According to r²SCAN+rVV10, InGaAl3Sb5 (space group Cm) (remark: doubtful) has a conduction-band effective mass of 0.17 m0.
According to DFT (r2SCAN), Al3As6In4P (space group R3m) has a conduction-band effective mass of 0.07 m0.
At the optB86b-vdW level, HNaSe (space group P2_1/m) (+1.5% shear, axes [001] and [010]) shows a conduction-band effective mass of 0.27 m0.
At the rMGGAC level, rhombohedral Al4C3 (space group R-3m) (+3.6% shear, axes [1-100] and [11-20]) (remark: doubtful) shows a conduction-band effective mass of 0.36 m0.
At the DFT (r2SCAN) level, La2NaO6Ta (space group P2_1/c) shows a conduction-band effective mass of 2.44 m0.
In experiments on In0.5Ga0.5P (alloy, F-43m), the electron mass is 0.092 m_e (film, optically detected cyclotron resonance). According to DFT (LDA), CuAu-ordered In0.5Ga0.5P (space group P-4m2) (+2.4% biaxial strain in (001), no Poisson relaxation) has a conduction-band effective mass of 0.05 m0.
According to DFT (r2SCAN), ordered Ba0.5Sr0.5TlI3 (space group R3) (uniaxial [0001] strain of +4.5%) has a conduction-band effective mass of 1.04 m0.
According to DFT-PBEsol, Ca2Nb2O7 (space group C2/m) (ε_biax = -1% in the (001) plane) (remark: doubtful) has a conduction-band effective mass of 2.59 m0.
At the DFT (r2SCAN) level, Cs2BaSn2Te4 (space group C2/m) shows a conduction-band effective mass of 0.28 m0.
At the rVV10 level, C20H10N4O2 (space group P-1) (at 3 GPa) shows a conduction-band effective mass of 1.36 m0.
At the DFT-PBEsol level, HgS7Zn6 (space group R3m) shows a conduction-band effective mass of 0.15 m0.
At the DFT-PBEsol level, Cd4O5Sr (space group C2/m) (remark: doubtful: the gap is so narrow that the bands may be inverted) shows a conduction-band effective mass of 0.16 m0.
At the HSEsol level, Cs2LuS4Sc (space group R-3m) shows a conduction-band effective mass of 0.47 m0.
According to r²SCAN+D4, C4H10N2O2 (space group Pnma) has a conduction-band effective mass of 2.21 m0.
According to MS0, Pb2InNbO6 (space group Fm-3m) has a conduction-band effective mass of 0.28 m0.
According to mBJ, scheelite-type CaMoO4 has a conduction-band effective mass of 3.64 m0.
According to DFT-PBEsol, CdC2N2S2 (space group C2/c) has a conduction-band effective mass of 1.19 m0.
At the TASK level, chalcopyrite CuGaTe2 (uniaxial [100] strain of -1.5%) shows a conduction-band effective mass of 0.11 m0.
At the r²SCAN+D3(BJ) level, C16H11IO (space group P1) (at 2 GPa) shows a conduction-band effective mass of 2.29 m0.
According to hybrid DFT (HSE06), ordered NaNbSe1.5Te0.5 (space group P3m1) has a conduction-band effective mass of 0.51 m0.
At the rev-vdW-DF2 level, AsCl2FO (space group P2_1/c) (at 2 GPa) shows a conduction-band effective mass of 0.78 m0.
According to DFT (r2SCAN), AgSe4SiTl (space group I-4) has a conduction-band effective mass of 0.17 m0.
According to DFT (r2SCAN), GeO4Ti (space group I4_1/amd) has a conduction-band effective mass of 3.16 m0.
According to PBEsol+D3, AlAu2BSe4 (space group I-4) has a conduction-band effective mass of 0.07 m0.